Simulation summary

According to BLYP, rock-salt YN (space group Fm-3m) has an energy of formation of -1.7 eV per atom. Experimentally, it has a formation enthalpy of -71.5 kcal/mol (fcc, 298 K). According to r2SCAN+D4, KAg$_2$SbS$_4$ (space group I$\bar{4}$2m) has an energy of formation of -0.5 eV per atom. According to PBEsol, AlB2-type HoB$_2$ has a lattice constant a of 3.256 Å and a lattice constant c of 3.793 Å. Experiment gives it a = 3.279, c = 3.811 Å (AlB2 type, high-pressure synthesis). At the B3LYP level, Ba$_2$ZnSi$_2$O$_7$ (space group C2/c) shows a volume of 15 Å³ per atom. In the lab, it shows a volume of 14.81 Å³/atom (293 K, diffraction). At the revTPSS level, zinc-blende BP shows a lattice constant a of 4.529 Å. In the lab, BP (F-43m) shows a = 4.538 Å (zincblende, 298 K). According to HSE06+D3, MgB$_4$ (space group Pnma) has an energy of formation of -0.2 eV per atom. In the lab, it shows a formation enthalpy of -71.93 kJ/mol, or -0.1491 eV/atom (calorimetry). According to BEEF-vdW, FeB-type MnB (space group Pnma) has an energy of formation of -0.5 eV per atom. As measured, it has a formation enthalpy of -0.39 eV/atom (orthorhombic, 298.15 K). According to HSE06, corrected for spin-orbit coupling, rhombohedral Sb$_2$Te$_3$ (space group R$\bar{3}$m) has an energy of formation of -0.1 eV per atom. As measured, it has a formation enthalpy of -56.5 kJ/mol (rhombohedral, 298 K). At the LDA level, rock-salt PdH shows an elastic constant C33 of 260 GPa, an elastic constant C44 of 65.2 GPa and an elastic constant C66 of 65.2 GPa. According to G0W0@HSE06, MgFe$_2$O$_4$ (space group Imma) (lattice parameters and atomic positions from r2SCAN+U) has a calculated band gap of 3.6 eV. At the r²SCAN level, Zn2GeO4 (space group R-3) shows a lattice constant a of 14.273 Å and a lattice constant c of 9.529 Å. Experiment gives it a = 14.19, c = 9.46 Å (R-3). According to vdW-DF2, brownmillerite-type Sr$_2$Co$_2$O$_5$ (space group Ima2) has a lattice constant a of 16.639 Å, a lattice constant b of 5.556 Å and a lattice constant c of 5.465 Å. Measurements on it find a = 15.778, b = 5.574, c = 5.47 Å (diffraction, on the paper's own axes). At the RPBE level, BaMnF$_4$ (space group Cmc2$_1$) shows a bulk modulus of 46 GPa. At the HLE17 level, scheelite CaWO$_4$ (at the r²SCAN equilibrium geometry) shows a calculated band gap of 4.2 eV. At the HSE06+D3 level, HoPO$_4$ (space group I4$_1$/amd) shows an isotropic shear modulus of 71.3 GPa, an isotropic Young's modulus of 187 GPa, an isotropic Poisson's ratio of 0.311, an elastic constant C11 of 313 GPa, an elastic constant C12 of 33.1 GPa and an elastic constant C13 of 106 GPa. In experiments on it, the Young's modulus is 170 GPa (polycrystal, 98% dense) and the Poisson's ratio is 0.299 (polycrystal, 98% dense). At the r²SCAN level, BaB$_6$ (space group Pm$\bar{3}$m) shows a cohesive energy of 6.08 eV per atom. According to LAK, 1T-TiTe2 (space group P-3m1) has a lattice constant a of 3.864 Å and a lattice constant c of 7.128 Å. In experiments on it, a = 3.764 Å (CdI2 type, X-ray diffraction). At the r2SCAN+D4 level, alpha-BeCl$_2$ shows a volume of 22 Å³ per atom. As measured, it has a volume of 22.58 Å³/atom (diffraction). At the vdW-DF3-opt2 level, GaF3 (space group R-3c) shows a volume of 12 Å³ per atom. In the lab, GaF3 (R-3c) shows a volume of 11.77 Å³/atom (293 K, diffraction). At the r2SCAN+rVV10 level, chalcopyrite AgGaSe$_2$ shows a lattice constant a of 5.989 Å and a lattice constant c of 10.919 Å. As measured, it has a = 5.985, c = 10.9 Å (chalcopyrite, 298 K). At the B3LYP level, Mo$_3$Sb$_7$ (space group Im$\bar{3}$m) shows a spin moment of Mo of 0.00 μB. At the LAK level, hcp Mg (space group P63/mmc) shows an elastic constant C33 of 76.4 GPa, an elastic constant C44 of 25.1 GPa and an elastic constant C66 of 23.3 GPa. Experimentally, Mg (P63/mmc) has a C33 of 61.64 GPa (single crystal, 298 K, adiabatic, ultrasonic pulse), a C44 of 16.4 GPa (hcp, single crystal) and a C66 of 16.9 GPa (hexagonal, single crystal, 298 K). At the GLLB-SC level, pyrite-type RuSe$_2$ (at the r²SCAN equilibrium geometry) shows a calculated band gap of 1.2 eV. Measurements on it find an optical gap of 1.0 eV (300 K, direct). According to vdW-DF3-opt2, BiCuOSe (space group P4/nmm) has an energy of formation of -0.7 eV per atom.